{"formula": "Al2SiO5", "sg": "Cmcm", "xc": "DFT (r2SCAN)", "bulk modulus [GPa]": 237, "experiment": "Al2SiO5 (sillimanite, Pnma): bulk modulus 170 GPa (single crystal, approximate value, isothermal, high-pressure X-ray diffraction)"}
{"formula": "D019 WIr3", "sg": "P63/mmc, no. 194", "xc": "DFT (PBEsol)", "density of states within about 0.4 eV of the Fermi level [states/eV per atom]": 0.553}
{"formula": "α-quartz beryllium fluoride(0001) slab", "sg": "P3121, no. 152", "case": "7.0 Å thick", "xc": "DFT-LDA", "computed band gap [eV]": 6.77}
{"formula": "monoclinic WMoSSe3", "sg": "Cm, no. 8", "case": "Sb_S defect (next to 1 Mo and 2 W), 1/4 substitution", "xc": "PBE+D3(BJ)", "lattice constant a [Å]": 25.79, "lattice constant b [Å]": 3.274, "lattice constant c [Å]": 5.665, "mean distance from the doped site to its 3 nearest neighbours [Å]": 2.729, "change in volume per atom [%]": 1.208}
{"formula": "monoclinic Ru2Rh", "sg": "C2/c, no. 15", "xc": "DFT (PBE)", "remark": "doubtful: it includes the strain energy of another functional's geometry", "formation energy [eV per atom]": 0.05}
{"formula": "PtSn4", "sg": "Ccce", "xc": "DFT (r2SCAN)", "volume [Å³ per atom]": 24.0, "experiment": "volume 23.39 Å³/atom (diffraction)"}
{"formula": "α-HAlO2(110) slab", "case": "5.5 Å thick", "xc": "DFT (PBEsol)", "remark": "doubtful: the cells may differ in a second way, such as a distortion that only some of them made, so their differences needn't come from the stated change", "computed band gap [eV]": 3.35}
{"formula": "trigonal Cd4Hg2Se5S", "sg": "P3m1, no. 156", "xc": "DFT (PBEsol)", "formation energy [eV per atom]": -0.45}